Calculated properties

Within MACE-MPA-0 (machine-learned potential), Hf2ZrVO8 (space group Pmm2) (remark: without LO-TO splitting) is found to have an ω_max(Γ) of 672 cm⁻¹.
rhombohedral In2Al3P4As (space group R3m) was studied in GFN1-xTB (tight binding) (remark: without LO-TO splitting), where its ω_max(Γ) equals 424 cm⁻¹.
orthorhombic BaSi (space group Cmcm) was studied in DFT (PBE) (remark: without LO-TO splitting), where its ω_max(Γ) equals 319 cm⁻¹.
Within DFT (PBE), antifluorite Li2O (+2% biaxial strain in the (111) plane, other dimensions held) (remark: without LO-TO splitting) is found to have an ω_max(Γ) of 508 cm⁻¹. Measurements on unstrained Li2O (antifluorite, Fm-3m) find a highest zone-centre phonon of 520 cm⁻¹ (powder, Raman spectroscopy).